Computed values

Within PBEsol+SOC, PuRu2Si2 (space group Fmmm) (+3.6% biaxial strain in the (001) plane, other dimensions held) (remark: not the ground state) is found to have a density of states N(E) averaged over approximately E_F ± 0.4 eV of 1.488 states/eV per atom, a largest on-site spin moment of 4.489 μ_B and a maximum absolute m_orb over all atomic sites of 2.824 μ_B.
Sc4In3N7 (space group I4/mmm) (under biaxial strain of +1% in the (001) plane) was studied in r²SCAN, where its hole effective mass (harmonic mean over directions) equals 0.521 mₑ, its energy relative to the unstrained structure equals 2.344 meV per atom and its average in-plane stress (tensile positive) equals 3.419 GPa.
Within EAM (force field), FeNi3Pt4 (space group I4/mmm) is found to have a wavenumber of the lowest-lying optical phonon at the Brillouin zone centre (negative if imaginary) of 32.66 cm-1.
Within rev-vdW-DF2, SnY4S7 (space group P-3m1) is found to have a ΔE_f of -1.90 eV atom⁻¹.
Sn3P4 (space group P-43m) (under biaxial strain of +1.6% in the (111) plane) was studied in AM05, where its median optical transition energy E_med equals 3.282 eV.
BaF2 (space group P6_3/mmc) (under 8 GPa pressure) was studied in PET-MAD-S 1.6 (machine-learned potential), where its atomic volume equals 15.1 Å^3/atom. Experimentally, BaF2 (Fm-3m) at ambient pressure has a volume of 19.86 Å³/atom (diffraction).
Within r2SCAN+rVV10, C14H24N2NiO15P4 (space group C2/c) (at 2 GPa) is found to have a wavenumber of the lowest-lying optical phonon at the Brillouin zone centre (negative if imaginary) of 51.65 cm-1.
Within PET-OMat-S (machine-learned potential), Mn5Fe4Ni (space group P4/mmm) (remark: without LO-TO splitting) is found to have a maximum zone-center phonon frequency (no LO-TO splitting) of 279 cm-1.